DFT results

When the sodium lithium indium oxide NaLiIn$_{2}$O$_{4}$ [I-4] is calculated with DFT (r2SCAN), the mean electronic relative permittivity is 3.558, the long-wavelength refractive index (mean over directions) is 1.886 and the birefringence (extraordinary less ordinary index) is 0.067. We ran DFT (r2SCAN) on the magnesium cadmium zinc selenide MgCd$_{2}$ZnSe$_{4}$ [P3m1] (remark: without LO-TO splitting) and found that its highest zone-center phonon frequency is 302 cm⁻¹. We ran BLYP on MoV5 [Cmmm] and found that its density of states within about 0.2 eV of the Fermi level is 1.431 states/eV per atom. We ran PET-MAD-S 1.6 (machine-learned potential) on the Zr-Pt-In compound Zr$_{6}$PtIn [Pm-3] (remark: without LO-TO splitting) and found that its highest zone-center phonon frequency is 206 cm⁻¹. When CsNaAg2Se2 [P-3m1] is calculated with hybrid DFT (HSE06), the density is 5.385 g/cm³, the mean distance to the nearest neighbour is 2.910 Å, the lattice constant a is 4.579 Å, the lattice constant c is 8.994 Å and the mean distance from the Cs site to its 12 nearest neighbours is 3.818 Å. We ran TASK on LiHg2AlSe4 [I-4] (+1% biaxial strain in the (110) plane) and found that its computed smallest direct gap is 2.016 eV. When alpha-Bi$_{2}$O$_{3}$ [P2$_{1}$/c] (-0.8% (001) biaxial strain) is calculated with DFT (r2SCAN), the longest distance from Bi to its first shell of neighbours is 2.802 Å and the strain normal to the (001) plane is 0.403 %. When TiPb2O6 [P-31m] is calculated with DFT (r2SCAN), the hole mass (harmonic mean over directions) is 0.850 m_e. When SrCuSeF [P4/nmm] (+1% uniaxial strain along [110]) is calculated with hybrid DFT (HSE06), the lattice constant a is 4.083 Å, the lattice constant c is 8.866 Å, the density is 5.599 g/cm³, the mean distance to the nearest neighbour is 2.508 Å, the shortest distance from F to its first shell of neighbours is 2.483 Å and the longest distance from F to its first shell of neighbours is 2.483 Å. As measured, unstrained SrCuSeF (P4/nmm) has a = 4.063, c = 8.842 Å (diffraction). We ran WC on the lanthanum gallium silicide La$_{4}$Ga$_{3}$Si$_{5}$ [Cm] (remark: doubtful: it includes the strain energy of another functional's geometry) and found that its formation energy is -0.72 eV per atom. When Na$_{2}$AsF$_{5}$ [I4mm] is calculated with DFT (r2SCAN) (remark: without LO-TO splitting), the highest zone-center phonon frequency is 657 cm⁻¹. We ran DFT-LDA on Hf$_{4}$CuGeC$_{2}$ [P-6m2] (remark: doubtful: the average over energy may be far from the value at the Fermi level itself, and can even change the other way) and found that its density of states within about 0.2 eV of the Fermi level is 0.477 states/eV per atom. We ran PET-OMAD-S (machine-learned potential) on the Ti-Rh-Ga compound TiRhGa [P6$_{3}$/mmc] and found that its volume is 14.3 Å³ per atom. We ran DFT (r2SCAN) on GaBNP [Pmc2$_{1}$] and found that its computed band gap is 0.75 eV. When the Zr-V-Au compound Zr$_{3}$V$_{3}$Au$_{2}$ [R32] is calculated with DFT (PBEsol), the density of states within about 0.4 eV of the Fermi level is 1.033 states/eV per atom, the shear modulus (Hill average) is 65.74 GPa, the Young's modulus (Hill average) is 172.8 GPa, the highest zone-centre vibration of the computed cell is 301.4 cm⁻¹, the energy of mixing from V3Au and Zr3Au in the Pm-3n structure is 55.82 meV/atom and the Poisson's ratio (Hill average) is 0.314. When Rh2O3(II)-type Ga$_{2}$O$_{3}$ (+2% biaxial strain in (100), no Poisson relaxation) is calculated with DFT (PBEsol), the lowest optical phonon at the zone centre (negative if imaginary) is 122.0 cm⁻¹, the mean electronic relative permittivity is 4.879 and the long-wavelength refractive index (mean over directions) is 2.209. In the lab, unstrained Ga2O3 (C2/m) shows a refractive index of 1.93. In the lab, unstrained Ga2O3 (β, C2/m) shows an electronic permittivity of 3.57. When the zirconium tungsten aluminum carbide Zr$_{3}$W$_{2}$AlC$_{2}$ [P3m1] is calculated with SevenNet-0 (machine-learned potential), the volume is 16.4 Å³ per atom. We ran DFT (PBEsol) on the hafnium tin oxide HfSn$_{3}$O$_{8}$ [P-4m2] (-0.5% [001] uniaxial strain) (remark: without LO-TO splitting) and found that its highest zone-center phonon frequency is 737 cm⁻¹. When ordered Hf$_{0.5}$Zr$_{0.5}$Mn$_{2}$ [F-43m] (+1% [110] uniaxial strain) is calculated with AM05, the net magnetic moment is 0.46 μB per atom. When wurtzite MgO [P6$_{3}$mc] is calculated with HISS, the computed smallest direct gap is 6.226 eV. In the lab, MgO (Fm-3m) shows a band gap of 7.8 eV (direct). When GaNbO4 [I-4] (+1% uniaxial strain along [110]) is calculated with GW (G0W0 from HSE06), the computed band gap is 7.56 eV. When Ga3Al2P3As2 [Imm2] is calculated with DFT (PBEsol), the volume is 21.2 Å³ per atom. We ran N12-SX on Mg$_{3}$Zn$_{3}$S$_{2}$Te$_{3}$Se [Cm] (+2% strain along [010], no Poisson relaxation) and found that its computed smallest direct gap is 2.597 eV. We ran BEEF-vdW on CrS [P63/mmc] (remark: not the ground state; without LO-TO splitting) and found that its highest zone-center phonon frequency is 262 cm⁻¹. We ran MACE-MPA-0+D3(BJ) (machine-learned potential) on Sc$_{2}$Al$_{2}$GeO$_{8}$ [C2/m] and found that its bulk modulus is 157 GPa. We ran DFT (PBEsol) on the yttrium hafnium zirconium nitride Y$_{4}$HfZrN$_{6}$ [C2/m] (-3.6% (001) biaxial strain) and found that its computed band gap is 0.00 eV. We ran HISS on the Sc-Co-Ni compound Sc$_{5}$Co$_{4}$Ni [P4/mmm] and found that its volume is 16.8 Å³ per atom. When Au$_{2}$Ga$_{2}$P$_{2}$SbAs [P2] is calculated with DFT (r2SCAN), the formation energy is -0.09 eV per atom. When the barium magnesium silver silicide BaMgAg$_{2}$Si [I-4m2] is calculated with DFT (PBEsol), the lowest optical phonon at the zone centre (negative if imaginary) is 62.19 cm⁻¹. When the strontium palladium hydride SrPdH$_{6}$ [R-3m] is calculated with DD-r2SCANH, the computed smallest direct gap is 4.210 eV. When the scandium ruthenium phosphide Sc$_{6}$RuP$_{2}$ [P-62m] is calculated with DFT-LDA, the density of states within about 0.2 eV of the Fermi level is 1.128 states/eV per atom. When Rb2PbF2Cl2 [I4/mmm] (on the lattice of Cs2PbF2Cl2) is calculated with hybrid DFT (HSE06), the lowest optical phonon at the zone centre (negative if imaginary) is -59.78 cm⁻¹.